compound & space group & theory & formation energy from the elements [eV per atom] & expt. \\
\hline
TaCoSi & Pnma & DFT-r2SCAN & -0.68 & - \\
copper(II) hexafluorotitanate & P-1, No. 2 & r²SCAN+U+rVV10 & -2.97 & - \\
PtCo3 & Pm-3m, No. 221 & DFT-r2SCAN & -0.08 & - \\
ScSbS4 & I-4, No. 82 & r²SCAN+rVV10 & -0.77 & - \\
ZnCd2Se3 & Imm2, No. 44 & DFT-r2SCAN & -0.79 & - \\
AlIn2Pd5 & Pbam, No. 55 & DFT-r2SCAN & -0.67 & - \\
Zr3WN6 & Ia-3 & DFT-r2SCAN & -1.39 & - \\
beta-NaFeO2-type magnesium tin nitride & - & DFT-r2SCAN & -0.50 & - \\
anti-K2NiF4-type Bi2Ca4O & - & DFT-r2SCAN & -1.73 & - \\
ThRu2 & Fd-3m & DFT-r2SCAN & -0.30 & formation enthalpy -0.299 eV per atom (give or take 0.017, by direct synthesis calorimetry) \\
Pt2MoSi3 & Pmc21, No. 26 & DFT-r2SCAN & -0.65 & - \\
Al2SeS2 & Cc, No. 9 & r²SCAN+rVV10 & -1.16 & - \\
rock salt manganese mononitride & - & DFT-r2SCAN & -0.59 & - \\
BaW2O9Se & P21, No. 4 & DFT-r2SCAN & -2.19 & - \\
V6SnO12 & I4/m, No. 87 & r²SCAN+U & -2.34 & - \\
Pb13Rh4Sr3 & Pm-3n, No. 223 & DFT-r2SCAN & -0.38 & - \\